wurtzite zinc monoselenide, Sn-on-Zn substitution, 1 in 18 by SevenNet-0 (machine-learned potential) -> energy of substitution 1.2 eV
Sr2Au3Ag (space group Cm), (010) surface, 4.7 Å film by r²SCAN -> ⟨d_NN⟩ 2.921 angstrom, film thickness measured between the outermost atomic centers 2.950 angstrom, closest atom–atom distance 2.808 angstrom
CdSbP (space group C2), (100) surface, 4.4 Å film by HSE06 -> calculated min. direct gap 1.641 eV
tetragonal In5AgSe8 (space group No. 111) by PBEsol -> C44 18.37 GPa, ν_VRH 0.289, polycrystalline longitudinal sound velocity 3.002 km s⁻¹, transverse acoustic velocity v_T in polycrystalline form 1.634 km s⁻¹, elastic-constant Debye temperature T_D 179.4 K
Ba2CePtO6 (space group Fm-3m), neutral Ce vacancy, 40-atom cell by r²SCAN -> maximum atom-resolved spin moment 0.370 μ_B
PdP2S6 (space group C2), sheet, 3 layers by r²SCAN -> CBM depth below vacuum 5.5 eV
orthorhombic Zn3Zr2 (space group No. 43) by r²SCAN -> cell length a 9.387 angstrom, unit-cell edge length b 13.73 angstrom, c lattice constant 5.485 angstrom, crystallographic density D_x 7.114 g cm⁻³, ⟨d_NN⟩ 2.607 angstrom, closest atom–atom distance 2.480 angstrom
TaSe2 (space group R-3m), sheet, 3 layers by HSEsol -> work function 4.8 eV; vs measured: TaSe2 (P63/mmc): work function = 5.5 eV (film, 4 layers, in-situ ultraviolet photoemission)
rhombohedral TaHf2VC4 (11-20) (space group No. 166), 4.7 Å film by HSE06 -> DOS within ~0.2 eV of E_F 0.327 states/eV per atom
tetragonal Al4NiLa2Ge2 (100) (space group No. 139), 6.3 Å film by r²SCAN -> ⟨d_NN⟩ 2.644 angstrom, film thickness measured between the outermost atomic centers 4.348 angstrom, closest atom–atom distance 2.331 angstrom
rhombohedral ScYN2 (space group No. 160), neutral missing Sc atom (site 2 of 4), 48-atom cell by mBEEF (remark: doubtful: the moment doesn't fit the electron count, so bands are partly filled on this k-mesh) -> cell spin magnetic moment 2.342 μ_B, maximum atom-resolved spin moment 0.254 μ_B
NiSc2As, thin film exposing the (010) face, about 9 Å thick (on the ordered crystal's own axes), with Pd for the outermost Ni by PBEsol -> work function 4.0 eV